As measured, Ba5Nb4O15 (P-3m1) has a volume of 14.28 Å³/atom (298 K, diffraction). At the PET-MAD-S 1.6+D3(BJ) (machine-learned potential) level, Ba5Nb4O15 (P-3m1) shows a volume of 14 Å³/atom.
At the SevenNet-l3i5 (machine-learned potential) level, Cr2Fe (P-3m1) (at 2.5 GPa) shows a volume of 11 Å³/atom.
Experimentally, PtPb (P63/mmc) has a volume of 21.49 Å³/atom (diffraction). At the r2SCAN+SOC level, NiAs-type PtPb shows a volume of 22 Å³/atom.
At the PET-OMat-S (machine-learned potential) level, CdZn3Se2Te2 (R3m, #160) shows a volume of 28 Å³/atom.
According to vdW-DF2, Sc4HfAg intermetallic (P4/mmm, #123) has a volume of 24 Å³/atom.
At the DFT-HSE06 level, LaAg2Al2 intermetallic (I4/mmm, #139) (under 3 GPa) shows a volume of 21 Å³/atom.
At the DFT-PBEsol level, Ti2V2W3 intermetallic (R-3m, #166) shows a volume of 15 Å³/atom.
At the DFT-PBEsol level, SrAg2Al3 intermetallic (P6/mmm, #191) shows a volume of 20 Å³/atom.